Calculated properties

monoclinic HfV2Se6 [No. 12] (on the lattice of HfPt2Se6) was studied in optPBE-vdW, where its mean density of states in a window of roughly ±0.2 eV centred on EF equals 0.725 states/eV per atom, its spin polarization near the Fermi level equals 80.24 % and its highest spin moment of any atom equals 1.334 μB.
trigonal WMoCo8Al2 [No. 156] was studied in EAM (force field), where its average volume per atom equals 13 Å3/atom.
Within EAM (force field), trigonal CoPt [No. 164] is found to have an average volume per atom of 13 Å3/atom. When CoPt (P4/mmm) is measured, the volume is 13.34 Å³/atom (diffraction).
Within PBEsol, Li2GeF6 [P321] is found to have an enthalpy of formation of -2.8 eV/atom.
rhombohedral FeInF6 [No. 166] was studied in optB88-vdW (remark: not the ground state), where its mean density of states in a window of roughly ±0.2 eV centred on EF equals 0.978 states/eV per atom, its spin polarization near the Fermi level equals -29.95 % and its highest spin moment of any atom equals 1.865 μB.
cubic BaCoZn3 [No. 221] was studied in WC, where its calculated energy band gap equals 0.0 eV.
Within SG4, hexagonal ScAuAl [No. 190] (+0.8% biaxial strain in the (10-10) plane) is found to have an average volume per atom of 18 Å3/atom.
Within HSE06, InAl6P7 [R3m] (+1% uniaxial strain along [11-20]) is found to have a lattice parameter a of 3.910 Å, a length of lattice vector c of 67.01 Å, a calculated density of 2.754 g/cm3, a mean nearest-neighbour distance of 2.376 Å, a d_min(Al–first shell) of 2.352 Å and a longest Al bond length in the first coordination shell of 2.394 Å.
hexagonal Bi2Si3O9 [No. 176] (-1.5% biaxial strain in the (10-10) plane) was studied in PBEsol, where its electron effective mass m* equals 0.89 m_e.
monoclinic RuWO5 [No. 15] (on the lattice of TaWO5) was studied in vdW-DF-cx, where its mean density of states in a window of roughly ±0.4 eV centred on EF equals 0.547 states/eV per atom.
orthorhombic Hg2ZnTe3 [No. 71] (on the lattice of Cd2ZnTe3) was studied in LDA, where its mean density of states in a window of roughly ±0.2 eV centred on EF equals 0.548 states/eV per atom.
Within optPBE-vdW, monoclinic Ta2SnTe3S3 [No. 8] (remark: doubtful) is found to have a mean density of states in a window of roughly ±0.2 eV centred on EF of 0.384 states/eV per atom.
D022 VPt3 [No. 139] (-3% uniaxial strain along [001], other dimensions held) was studied in TM, where its mean density of states in a window of roughly ±0.2 eV centred on EF equals 0.905 states/eV per atom, its average electron speed at the Fermi level equals 3.108 10⁵ m/s, its spin polarization near the Fermi level equals 32.92 % and its highest spin moment of any atom equals 0.563 μB. Experiment gives unstrained VPt3 (phase not stated) an ordered moment of 1 μB (for V, 1.7 K, atomically ordered).
Within HSE06+D3(BJ), triclinic H3Se2 [No. 1] is found to have a calculated smallest valence-to-conduction band gap at the same k-point of 3.911 eV.
tetragonal La2Ag3Sn6 [No. 107] was studied in PET-OMat-S (machine-learned potential), where its enthalpy of formation equals -0.4 eV/atom.
Zr4TiTaN6 [Amm2] (-1% biaxial strain in the (100) plane) was studied in PBEsol+DMFT, where its maximum long-time d-shell magnetic moment in the paramagnetic phase equals 0.080 μB, its largest unscreened (instantaneous) d-shell local moment equals 1.412 μB and its quasiparticle mass renormalization equals 1.033.